DFT results

* monoclinic Ga1 Pd2 Pt3 in C2/m: r2SCAN surface energy for the energetically favored orientation and termination 1.30 J/m2
* monoclinic Ba1 I4 Sn1 in C2/m: HSE06+D3 calculated band gap 2.6 eV
* hexagonal H1 La1 Se1 in P63/mmc: HSE06 calculated band gap 2.9 eV
* orthorhombic Ba1 Cu4 Se3 in Cmcm: r2SCAN net magnetization 0.0 Bohr magnetons per atom
* tetragonal H1 Na1 Pd1 in P4/mmm: r2SCAN formation energy per atom -0.2 eV atom⁻¹
* orthorhombic Mg2 O3 Zn1 in Immm: r2SCAN ρ 4.75 g/cm³, ΔE vs. competing phases 30 meV per atom, E_coh per atom 4.73 eV atom⁻¹
* NbN on 2.5 nm HfO2 and 0.4 nm SiO2, oxygen plane with 3 N, contact plane with 4 Pt: VASP (PBE) threshold voltage V_th 0.921 V, log₁₀ J_g -11.6 A/cm², Q_ch/q 0.000203 10¹²/cm², effective workfunction 5.12 eV
* orthorhombic Cl1 Cu1 O1 in Pmmn: HSE06+D3 calculated minimum direct band gap 1.94 eV, ρ 4.26 g/cm³, ΔE vs. competing phases 305 meV per atom
* orthorhombic Bi2 O4 Zn1 in Pbcn: r2SCAN+D4 cell volume per atom 16 Å3/atom
* H2P–Si–O–Si(O)–OCH3 dimers at −0.5% strain: Quantum ESPRESSO (PBE, equivalent core) O 1s binding energy shift 0.40 eV, Si 2p core-level shift of the left atom 1.26 eV, Si 2p binding energy shift of the right atom 2.23 eV
* olivine-type BeAl2O4: r2SCAN formation energy per atom -3.2 eV atom⁻¹; vs experiment: formation enthalpy -2300.8 kJ/mol, or -3.4066 eV/atom (chrysoberyl, 298.15 K)
* orthorhombic H36 Mg15 Os6 Sb2 in Imm2: r2SCAN formation energy per atom -0.4 eV atom⁻¹
* BaAg in Pnma: PBEsol formation energy per atom -0.2 eV atom⁻¹
* ScOF in Pca21: r2SCAN ion-clamped dielectric constant (r²SCAN) 3.57
* BOF in P21/c, (100) surface: r2SCAN+D4 E_vac − E_VBM 10.3 eV
* rhombohedral Hf1 I1 N1 in R-3m: r2SCAN+D4 cell volume per atom 21 Å3/atom
* tetragonal Ba1 Bi1 Ca1 in I4/mmm: PBE ρ 5.36 g/cm³, ΔE vs. competing phases -62 meV per atom, E_coh per atom 2.97 eV atom⁻¹, DOS(E_F) 0.20 per eV per atom
* TaC-gated 1.2 nm HfO2 on 0.4 nm SiO2 IL (Ta ×1 in cap plane, C ×3 in O plane): PBEsol work of separation W_sep 8.83 J/m2
* orthorhombic As1 Ga1 O4 in Cmmm, (100) face: G0W0@r2SCAN, with the vacuum from r2SCAN ionization energy (G0W0) 9.44 eV, electron affinity from one-shot GW 6.02 eV
* K2CdO2 in I4/mmm, neutral Cd vacancy, Cd-rich: r2SCAN ΔE_f 2.9 eV
* cubic Li1 Lu2 Pd1 in Fm-3m, (100) face: r2SCAN surface energy 1.1 J/m2
* trigonal Ba1 H1 In1 Sn1 in P3m1, (10-11) face: r2SCAN+rVV10 (remark: may be polar) surface energy 0.8 J/m2
* tetragonal Au1 In1 P1 Pt4 in P4/mmm, (001) face: r2SCAN work function φ 5.6 eV
* hexagonal Au1 Pb1 Sn1 in P63mc, (0001) face: r2SCAN+rVV10 surface energy 0.5 J/m2
* cubic Al1 Li1 Si1 in F-43m: r2SCAN+rVV10 net magnetization 0.0 Bohr magnetons per atom
* Pr2ThCo4I in P-6m2: PBEsol cell volume per atom 21 Å3/atom
* YInF6 in P-6: HSE06 calculated minimum direct band gap 7.31 eV
* orthorhombic Li1 Lu1 O2 in Pnma: HSE06 calculated minimum direct band gap 6.12 eV
* cubic perovskite RbHgF3: r2SCAN cell volume per atom 19 Å3/atom; vs experiment: volume 17.86 Å³/atom (diffraction)
* Sr2HfSiO6 in Fm-3m: r2SCAN+rVV10 formation energy per atom -3.5 eV atom⁻¹
* Cu6ZnAl in Fm-3m, (111) surface: RPBE (remark: on the Cu3Zn side of (111), nearest to Cu) dissociative adsorption barrier of gas-phase H2 (RPBE) 0.82 eV, RPBE transition-state energy for H2 dissociation 0.82 eV
* YWTc2 in Fm-3m: r2SCAN+rVV10 cell volume per atom 17 Å3/atom